Computed values

Ag2InSn (P3m1) by GGA-PBEsol → lattice parameter along the a axis 3.143 Å, c-axis length 19.64 Å, mass per unit volume 8.882 g/cm3, mean nearest-neighbor separation 2.942 Å, shortest Sn nearest-neighbour distance 2.980 Å, first-shell Sn bond distance (max.) 3.489 Å
HfZrN2 (P4/mmm), (001) biaxial strain, ε_∥ = -3%, ε_⊥ = 0 by GGA-PBEsol → lowest ω_opt(Γ) (< 0 if imaginary) 186.6 cm-1
Ru8GeSi7 (Cm) by r²SCAN → average DOS within approximately ±0.4 eV of the Fermi level 0.618 states/eV per atom
SnGeO4 (P-3m1), (0001) biaxial strain, ε = -1% by LDA → mean atomic volume 12 Å³/atom
Zn2SeTe, sheet, on the lattice of Sn2SeTe by GGA-PBEsol (remark: doubtful: a control may not isolate what it is meant to, or may not be quite as described) → hole eff. mass (directional harmonic avg.) 0.425 m0
Chevrel-phase NaMo6Se8, (0001) biaxial strain, ε = -1.2% by PET-MAD-S 1.6 (machine-learned potential) → mean atomic volume 21 Å³/atom [experiment: unstrained NaMo6Se8 (R-3): volume 20.66 Å³/atom (300 K, diffraction)]
SrRuO3 (Pm-3m), at 10 GPa by GGA-PBEsol → lattice parameter along the a axis 3.850 Å, mass per unit volume 6.888 g/cm3, mean nearest-neighbor separation 2.084 Å [experiment: SrRuO3 (orthorhombic, Pnma) at ambient pressure: density 6.484 g/cm³]
K (Im-3m) by revPBE → mean atomic volume 80 Å³/atom [experiment: volume 75.62 Å³/atom (diffraction)]
zinc-blende SiGe (F-43m) by GFN1-xTB (tight binding) → G_H 39.01 GPa, isotropic Young's modulus in the Voigt–Reuss–Hill (VRH) scheme 100.0 GPa, ΔE relative to P-3m1 -1.26 meV per atom
jacutingaite (Pt2HgSe3) by r²SCAN → E_form -0.4 eV per atom
Ga3Al2BN6 (Cm) by rSCAN (remark: doubtful: it includes the strain energy of another functional's geometry) → E_form -0.9 eV per atom
Cd2Zn3SeTe4 (R3m), uniaxially strained by -2.4% along [1-100] by GGA-PBEsol → mean atomic volume 29 Å³/atom
Hf4Co7Ge6 (Im-3m) by PBE+rVV10L (remark: doubtful: it includes the strain energy of another functional's geometry) → E_form -0.6 eV per atom
rock-salt LaAs by revPBE (remark: without LO-TO splitting) → top zone-centre optical mode 116 cm-1
WTeS6 (R-3) by GGA-PBE → lattice parameter along the a axis 6.761 Å, c-axis length 13.19 Å, mass per unit volume 4.807 g/cm3, mean nearest-neighbor separation 2.257 Å
CuInO2 (P4mm) by GGA-PBEsol (remark: doubtful) → E_form -0.8 eV per atom